Simulation summary

[HSE06@PBE] ordered In0.4Al0.6P0.4As0.6 [R3m], neutral phosphorus-on-arsenic antisite (site 2 of 3), 30 atoms/cell: calculated widest gap near the Fermi level = 1.640 eV, calculated gap between filled and empty levels = 1.640 eV
[SCAN] Sb4S3Te3, Pb substituting for Sb (site 2 of 2) in a sheet, 1 in 8: calculated widest gap near the Fermi level = 0.806 eV, calculated gap between filled and empty levels = 0.000 eV
[HSE06] R-phase BiFeO3: calculated widest gap near the Fermi level = 3.495 eV, calculated gap between filled and empty levels = 3.495 eV, largest spin moment on one atom = 3.928 μB; vs observed: ordered moment 3.9 μB (for Fe, give or take 0.2, including the spin that spreads onto neighbouring oxygen, at 5 K, by inelastic neutron scattering, on a single crystal)
[r2SCAN] CdHgSSe [Pmm2], neutral Se-on-Hg antisite, 32-atom cell: calculated widest gap near the Fermi level = 0.583 eV, calculated gap between filled and empty levels = 0.583 eV